[DFT (PBEsol)] intermetallic La2Sr2Zn (No. 69): atomic volume = 37.5 A^3/atom
[rev-vdW-DF2] Sn2PtSe5S (Cm): atomic volume = 24.0 A^3/atom
[DFT (PBEsol)] NbVP8 (niobium vanadium phosphide) (No. 5): atomic volume = 16.2 A^3/atom
[DFT (PBEsol)] VCoNi2Si5 (vanadium cobalt nickel silicide) (No. 44): atomic volume = 12.9 A^3/atom
[MACE-MPA-0 (machine-learned potential)] TiSiO4 (No. 109): atomic volume = 9.3 A^3/atom
[r2SCAN+D3(BJ)] Hf2ZrTiSe8 (hafnium zirconium titanium selenide) (No. 3): atomic volume = 24.4 A^3/atom
[DFT (PBEsol)] IrPtSi (F-43m): atomic volume = 14.8 A^3/atom
[PET-OMat-S (machine-learned potential)] Mg2ZnCdSSe3 (No. 8): atomic volume = 25.8 A^3/atom
[PET-OMat-S (machine-learned potential)] Sr4O3F2 (No. 12): atomic volume = 19.5 A^3/atom
[mBEEF] Ti2NbSi2 (titanium niobium silicide) (No. 127): atomic volume = 15.2 A^3/atom
[DFT (PBEsol)] Ca4Au2Ge (R-3m): atomic volume = 25.8 A^3/atom
[PET-OMat-S (machine-learned potential)] intermetallic Ti2Ga (No. 63): atomic volume = 16.3 A^3/atom; vs observed: Ti2Ga (P63/mmc): volume 16.15 Å³/atom (diffraction)
[r2SCAN meta-GGA] intermetallic Mo3WPt4 (No. 42): atomic volume = 15.2 A^3/atom
[HSE06+D3(BJ)] TaSnS2Se2 (No. 2): atomic volume = 22.1 A^3/atom
[r2SCAN meta-GGA] Ni3Au2In2 (R-3m): atomic volume = 15.7 A^3/atom
[HSE06 hybrid DFT] Sc2PS (No. 59): atomic volume = 18.1 A^3/atom
[PET-MAD-S 1.6 (machine-learned potential)] Cu2SeTe (No. 122): atomic volume = 22.4 A^3/atom
[optB88-vdW] orthorhombic perovskite KNbO3: atomic volume = 13.1 A^3/atom; vs observed: volume 12.94 Å³/atom (diffraction)
[Stillinger-Weber (force field)] Hg2Zn3S5 (mercury zinc sulfide) (No. 44): atomic volume = 21.9 A^3/atom
[HSE06 hybrid DFT] SnSi4Ge4C (No. 8): atomic volume = 19.9 A^3/atom
[HSE06+D3] ZrSSe (P2/m): atomic volume = 24.6 A^3/atom
[r2SCAN meta-GGA] Hf4Pt2NiPdGe4 (No. 8): atomic volume = 18.4 A^3/atom
[DFT (PBEsol)] CuPd5In2SnSb (No. 6): atomic volume = 18.2 A^3/atom
[EAM (force field)] intermetallic Co2Pt2Cu (No. 44): atomic volume = 12.6 A^3/atom